Computed values

Within PET-OMat-S (machine-learned potential), theta-Ni<sub>2</sub>Si is found to have a volume of 10.9 Å³ per atom. When it is measured, the volume is 10.22 Å³/atom (diffraction).
Within DFT (PBEsol), Cs<sub>2</sub>SeF<sub>2</sub>BrCl<sub>3</sub> (space group Fmm2) is found to have a volume of 29.1 Å³ per atom.
Within HSE06 hybrid DFT, RbHSe (space group P21/m) is found to have a volume of 30.1 Å³ per atom.
ceria (CeO<sub>2</sub>) (space group Fm-3m) was studied in optPBE-vdW, where its volume equals 13.7 Å³ per atom. Experiment gives CeO2 (Fm-3m) a volume of 13.20 Å³/atom (diffraction).
Within DFT-LDA, TiPtAu<sub>2</sub> (space group P4/mmm) is found to have a volume of 15.8 Å³ per atom.
Within vdW-DF3-opt2, YScCu2 (space group Fm-3m) is found to have a volume of 18.5 Å³ per atom.
Ruddlesden-Popper Ba<sub>2</sub>SnO<sub>4</sub> (space group I4/mmm) (-1% axial strain in the [110] direction) was studied in r2SCAN meta-GGA, where its volume equals 16.4 Å³ per atom. Measurements on unstrained Ba2SnO4 (I4/mmm) find a volume of 16.17 Å³/atom (diffraction).
Within MACE-MPA-0+D3(BJ) (machine-learned potential), wolframite-type GaTaO<sub>4</sub> ((001) plane strained biaxially by -2.4%) is found to have a volume of 10.5 Å³ per atom.
Within r2SCAN meta-GGA, SnGe<sub>6</sub>Pb (space group R3m) is found to have a volume of 26.5 Å³ per atom.
FeSi<sub>2</sub> (space group Fm-3m) ((001) plane strained biaxially by +1.2%) was studied in PET-OMat-S (machine-learned potential), where its volume equals 13.3 Å³ per atom. Experimentally, unstrained FeSi2 (P4/mmm) has a volume of 12.88 Å³/atom (diffraction).
Cs2MoF5 (space group P4/mmm) (-1.5% biaxial strain in the (001) plane) was studied in DFT (PBEsol) (remark: not the ground state), where its volume equals 21.8 Å³ per atom.
Within r²SCAN+rVV10+SOC, BaCaF<sub>4</sub> (space group I4<sub>1</sub>/amd) is found to have a volume of 16.2 Å³ per atom.
Sr<sub>3</sub>BaS<sub>4</sub> (space group P4/mmm) was studied in HSE06 hybrid DFT, where its volume equals 29.0 Å³ per atom.
K<sub>2</sub>SnF<sub>6</sub> (space group P-31m) was studied in r²SCAN+D3(BJ)-ATM, where its volume equals 17.5 Å³ per atom.
Within r2SCAN meta-GGA, InGa2AlSb4 (space group Amm2) is found to have a volume of 30.5 Å³ per atom.
K2SrTa2O7 (space group I4/mmm) (at 6 GPa) was studied in PET-OMAD-S (machine-learned potential), where its volume equals 13.5 Å³ per atom. Experiment gives K2SrTa2O7 (I4/mmm) at ambient pressure a volume of 14.42 Å³/atom (diffraction).